Calculated properties

1. MnBiFeRuO₆ [R3]: GGA-PBEsol (remark: not the ground state) largest single-site spin moment (m_max) 3.586 μ_B
2. VSnO₄(100) surface [Cmmm], 13.0 Å film: GGA-PBEsol largest single-site spin moment (m_max) 1.030 μ_B
3. Li₂MgMn₃O₈ [R3̄m]: optB88-vdW largest single-site spin moment (m_max) 2.714 μ_B [lab value: Li2MgMn3O8 (cation-ordered cubic spinel, P4332): ordered moment = 3 μB (powder, for Mn, 1.8 K, SQUID magnetisation isotherm up to 7 T)]
4. pyrochlore La₂Ti₂O₇, substitutional Nb on the Ti site, 1 in 8: r²SCAN largest single-site spin moment (m_max) 0.266 μ_B
5. ordered Hf₀.₇₅Ti₀.₂₅N [P1̄], substitutional vanadium on the Hf site (site 2 of 2), under +1.5% of biaxial strain in the (010) plane ({110} on the underlying cubic axes), 1 in 12: HSE03 largest single-site spin moment (m_max) 1.944 μ_B
6. alpha-TiBr₃, ultrathin sheet, 1 layer: r²SCAN+rVV10 largest single-site spin moment (m_max) 0.891 μ_B
7. tolbachite (CuCl₂) [C2/m]: LDA+U largest single-site spin moment (m_max) 0.510 μ_B [lab value: ordered moment = 0.5 μB (for Cu, at 2 K, by neutron diffraction, on a powder)]
8. Fe3Ge [Pm-3m], (111) surface, 6.3 Å film: LDA largest single-site spin moment (m_max) 2.467 μ_B
9. Na₄IrO₄(001) surface [I4/m], 7.1 Å film: r²SCAN (remark: doubtful) largest single-site spin moment (m_max) 1.742 μ_B
10. MnNi₂Cl₆ [C2/m], ultrathin sheet, 2 layers: rev-vdW-DF2 largest single-site spin moment (m_max) 4.412 μ_B
11. CuCrO₂ [C2/m], neutral Cr-on-Cu antisite, 32-atom cell: GGA-PBEsol (remark: doubtful) largest single-site spin moment (m_max) 2.877 μ_B
12. CrNbO₄ [I4̄m2]: r²SCAN largest single-site spin moment (m_max) 2.851 μ_B
13. CrSiTe3 [R-3], sheet, 2 layers: HSEsol largest single-site spin moment (m_max) 3.422 μ_B
14. TiBrCl(100) surface [P4/nmm], 11.5 Å film: HSEsol largest single-site spin moment (m_max) 1.751 μ_B
15. SnSiO4 [Pc], N substituting for O (site 3 of 4), 12.5% N: r²SCAN (remark: doubtful) largest single-site spin moment (m_max) 0.608 μ_B
16. BaCo₂As₂(101) surface [I4/mmm], 11.0 Å film: GGA-PBEsol (remark: doubtful) largest single-site spin moment (m_max) 0.028 μ_B